Computed values

MgZnO2 (space group P3m1), -1.5% biaxial strain in the (11-20) plane by PBEsol+D3 → volume 11.6 Å³ per atom
RuCu3Al8 (space group C222), +2% equibiaxial strain in (010) by PET-MAD-S 1.6 (machine-learned potential) → volume 15.2 Å³ per atom
wolframite-type ScTaO4 by PET-OMat-S (machine-learned potential) → volume 12.0 Å³ per atom
EuYSi4N7 (space group P63mc) by PBE+U → volume 12.0 Å³ per atom
Y3Sc2BN6 (space group P3m1) by PET-OMat-S (machine-learned potential) → volume 12.1 Å³ per atom
AuCu2 (space group P-3m1), -3% [0001] uniaxial strain by EAM (force field) → volume 13.1 Å³ per atom
geikielite (MgTiO3), +2% equibiaxial strain in (0001) by PBE → volume 10.8 Å³ per atom [lab value: unstrained MgTiO3 (R-3): volume 10.25 Å³/atom (diffraction)]
MnRuPtNi5 (space group Immm) by PBEsol → volume 11.8 Å³ per atom